Compound; Space group; Case; Method; Remark; Result; experiment
orthorhombic In2NaI3; Immm, No. 71; -4.5% biaxial strain in (010), no Poisson relaxation; LDA; -; lowest optical phonon at the zone centre (negative if imaginary) -28.18 cm⁻¹; -
trigonal Sn2Si; P-3m1, No. 164; -; LDA; -; calculated band gap 0.00 eV; -
orthorhombic Au5Cr; Cmmm, No. 65; lattice fixed to that of WAu5; MACE-MPA-0 (machine-learned potential); without LO-TO splitting; highest zone-center phonon frequency 169 cm⁻¹; -
orthorhombic NbTi5C2N4; Amm2, No. 38; -; HSE; -; density of states within about 0.4 eV of the Fermi level 0.323 states/eV per atom; -
monoclinic N2Se3O2; C2/c, No. 15; -; r2SCAN+D3(BJ); -; formation energy 0.25 eV per atom; -
orthorhombic Zr3CN2; Immm, No. 71; -; SCAN; doubtful: it includes the strain energy of another functional's geometry; formation energy -1.73 eV per atom; -
orthorhombic Mn2Ca3O5; Immm, No. 71; -; GGA-PBEsol; -; net magnetic moment 0.64 μB per atom; -
trigonal Al9ScZr2; P-3m1, No. 164; -; r²SCAN; -; formation energy -0.50 eV per atom; -
triclinic SnCsTe3; P-1, No. 2; -; TASK; doubtful; hole mass (harmonic mean over directions) 0.812 m_e; -
cubic GaAgRhMg; F-43m, No. 216; -; PET-OMAD-S (machine-learned potential); without LO-TO splitting; highest zone-center phonon frequency 285 cm⁻¹; -
trigonal Y2CF2; P-3m1, No. 164; -; r2SCAN+D3(BJ)-ATM; -; calculated smallest direct gap 1.590 eV; -
tetragonal ZnSiN2; I-42d, No. 122; -; MS0; -; formation energy -0.80 eV per atom; -
10H-SiC; P3m1; -; LAK; -; calculated smallest direct gap 4.017 eV; SiC (cubic, F-43m): smallest direct gap = 6.0 eV (300 K)
rhombohedral BeCd4Te5; R3m, No. 160; -; GGA-PBEsol; without LO-TO splitting; highest zone-center phonon frequency 461 cm⁻¹; -
orthorhombic MoTa2Si6; C222, No. 21; -; r²SCAN; -; formation energy -0.43 eV per atom; -
Ti7VC4; R3m; -; MACE-MPA-0 (machine-learned potential); -; "elastic constant C44 47.61 GPa; Poisson's ratio (Hill average) 0.304; longitudinal speed of sound in a polycrystal 6.859 km/s; transverse speed of sound in a polycrystal 3.638 km/s; elastic Debye temperature 514.2 K"; -
monoclinic ordered Mg0.5Cd0.5Te0.75S0.25; Cm, No. 8; -; r²SCAN; -; "hole mass (harmonic mean over directions) 0.391 m_e; highest zone-centre vibration of the computed cell 330.5 cm⁻¹; energy of mixing from MgCdS2 and MgCdTe2 in the Cm structure 11.76 meV/atom"; -
monoclinic Nb2O5; C2/m, No. 12; uniaxial strain ε = +3% along [001]; r²SCAN; -; static dielectric constant 34.4; unstrained Nb2O5 (amorphous): static permittivity = 41.4 (ac value)
tetragonal SnCd3Se4; I-42m, No. 121; uniaxial strain ε = -1% along [100]; HSEsol; -; volume 30.0 Å³ per atom; -
zincblende HgSe; F-43m, No. 216; -2% (111) biaxial strain; HSE; -; volume 28.9 Å³ per atom; unstrained HgSe (F-43m): volume = 27.98 Å³/atom (diffraction)
tetragonal InRbTe2; I4/mcm, No. 140; -; GGA-PBEsol; -; calculated band gap 1.03 eV; -
tetragonal AuAg2MnS4; I-42m, No. 121; -; TM; -; net magnetic moment 0.25 μB per atom; -
tetragonal BeO; P4_2/mnm, No. 136; uniaxial strain ε = +1% along [110]; LDA; -; "energy relative to the unstrained cell 0.653 meV/atom; uniaxial stress, positive in tension 3.474 GPa"; -
hexagonal ZnSi3; P-6m2, No. 187; -; PET-OMAD-S (machine-learned potential); -; formation energy 0.32 eV per atom; -